Calculated properties

Ni5Ge [No. 2]
functional: SevenNet-l3i5 (machine-learned potential)
ω_max(Γ) of the simulation cell: 276.0 cm⁻¹

GaInO3 [No. 36]
functional: rVV10
ω_max(Γ) of the simulation cell: 667.7 cm⁻¹

ZrPbO3 [No. 11]
functional: DFT (r2SCAN)
ω_max(Γ) of the simulation cell: 651.5 cm⁻¹

Zr2Cu4Se5S [No. 8]
functional: DFT (r2SCAN)
ω_max(Γ) of the simulation cell: 291.8 cm⁻¹
alloy formation enthalpy from the C2/m parent compounds Cu2ZrS3 and Cu2ZrSe3: 8.874 meV atom⁻¹

VHfI6 [No. 12], biaxially strained by -0.75% in the (0001) plane
functional: r²SCAN+D3(BJ)
ω_max(Γ) of the simulation cell: 211.6 cm⁻¹
maximum site-projected spin moment: 2.634 Bohr magnetons
strain energy: 0.348 meV atom⁻¹
mean in-plane stress σ_∥ (positive = tensile): -0.202 GPa

KHS [No. 1]
functional: DFT (r2SCAN)
ω_max(Γ) of the simulation cell: 4288 cm⁻¹

AgCo2Sc [No. 123]
functional: PET-OMat-S (machine-learned potential)
ω_max(Γ) of the simulation cell: 276.4 cm⁻¹

TePCl [P3m1]
functional: PET-MAD-S 1.6+D3(BJ) (machine-learned potential)
ω_max(Γ) of the simulation cell: 344.9 cm⁻¹

chalcopyrite InAgS2
functional: PET-OMAD-S (machine-learned potential)
ω_max(Γ) of the simulation cell: 311.5 cm⁻¹

BeZn2SeS2 [P3m1]
functional: hybrid DFT (HSE06)
ω_max(Γ) of the simulation cell: 547.3 cm⁻¹

MgMnSr2O2Se2 [No. 8]
functional: DFT (r2SCAN)
ω_max(Γ) of the simulation cell: 646.0 cm⁻¹
maximum site-projected spin moment: 3.900 Bohr magnetons

RbNaAg4Au2S4 [C2/m]
functional: SevenNet-l3i5 (machine-learned potential)
ω_max(Γ) of the simulation cell: 341.5 cm⁻¹

AlCuCl4 [No. 82]
functional: DFT (r2SCAN)
ω_max(Γ) of the simulation cell: 498.9 cm⁻¹

Ba2PoTe [No. 123]
functional: DFT (PBEsol)
ω_max(Γ) of the simulation cell: 97.22 cm⁻¹
alloy formation enthalpy from the Fm-3m parent compounds BaPo and BaTe: 4.097 meV atom⁻¹

BaAlGaB2O7 [R3]
functional: DFT (r2SCAN)
ω_max(Γ) of the simulation cell: 1299 cm⁻¹

AlO [No. 139]
functional: DFT (r2SCAN)
ω_max(Γ) of the simulation cell: 744.2 cm⁻¹

ordered SiTe1.5S0.5 [No. 8]
functional: optPBE-vdW
ω_max(Γ) of the simulation cell: 490.6 cm⁻¹

InYO3 [No. 161]
functional: hybrid DFT (HSE06)
ω_max(Γ) of the simulation cell: 603.3 cm⁻¹
alloy formation enthalpy from the R-3c parent compounds In2O3 and Y2O3: 8.326 meV atom⁻¹

In4TlBr5 [No. 71]
functional: DFT (r2SCAN)
ω_max(Γ) of the simulation cell: 101.2 cm⁻¹

Sn3TiO8 [No. 21]
functional: DFT (PBEsol)
ω_max(Γ) of the simulation cell: 758.4 cm⁻¹
alloy formation enthalpy from the I41/amd parent compounds TiO2 and SnO2: 17.19 meV atom⁻¹

Cu2BaO3 [No. 65]
functional: DFT (r2SCAN)
remark: doubtful: differences from other cells or methods may come from unequal k-meshes, smearings or other settings
ω_max(Γ) of the simulation cell: 604.1 cm⁻¹

stannite SnCoAg2S4, biaxially strained by -1.6% in the (100) plane
functional: hybrid DFT (HSE06)
ω_max(Γ) of the simulation cell: 358.8 cm⁻¹
maximum site-projected spin moment: 2.586 Bohr magnetons
strain energy: 1.968 meV atom⁻¹
mean in-plane stress σ_∥ (positive = tensile): -0.853 GPa

Al3Mn2 [No. 139]
functional: PET-OMat-S (machine-learned potential)
ω_max(Γ) of the simulation cell: 379.0 cm⁻¹

SnTiO4 [No. 119]
functional: optB88-vdW
ω_max(Γ) of the simulation cell: 754.9 cm⁻¹

TiLiNaF6 [No. 149]
functional: DFT (r2SCAN)
ω_max(Γ) of the simulation cell: 602.9 cm⁻¹
alloy formation enthalpy from the P-31m parent compounds Li2TiF6 and Na2TiF6: 15.31 meV atom⁻¹

Bi2O2Se [No. 139]
functional: DFT (r2SCAN)
ω_max(Γ) of the simulation cell: 513.9 cm⁻¹

SbNSe [No. 14]
functional: PET-OMAD-S+D3(BJ) (machine-learned potential)
remark: doubtful: the cell isn't fully relaxed
ω_max(Γ) of the simulation cell: 2344 cm⁻¹

Cs2Sb2SSe3 [P1]
functional: hybrid DFT (HSE06)
ω_max(Γ) of the simulation cell: 334.4 cm⁻¹

AlGa2InSb4 [No. 38]
functional: DFT-LDA
ω_max(Γ) of the simulation cell: 317.8 cm⁻¹
alloy formation enthalpy from the Amm2 parent compounds In3AlSb4 and Ga3AlSb4: 11.74 meV atom⁻¹

ordered Sn0.125Si0.375Ge0.5 [No. 215]
functional: DFT-LDA
ω_max(Γ) of the simulation cell: 388.0 cm⁻¹
alloy formation enthalpy from the F-43m parent compounds SiGe and SnGe: 35.30 meV atom⁻¹

CrCuO2 [No. 63], 6 GPa
functional: DFT (PBEsol)
ω_max(Γ) of the simulation cell: 746.6 cm⁻¹
maximum site-projected spin moment: 2.314 Bohr magnetons
observed: CrCuO2 (R-3m): ordered moment = 2.8 μB (for Cr, give or take 0.2, the largest moment of an elliptical helix, at 5 K, by neutron diffraction, on a single crystal)

InTlCl4Br2 [No. 1]
functional: HSE06+D3
ω_max(Γ) of the simulation cell: 263.2 cm⁻¹
alloy formation enthalpy from the Cm parent compounds TlCl2Br and InCl2Br: -0.123 meV atom⁻¹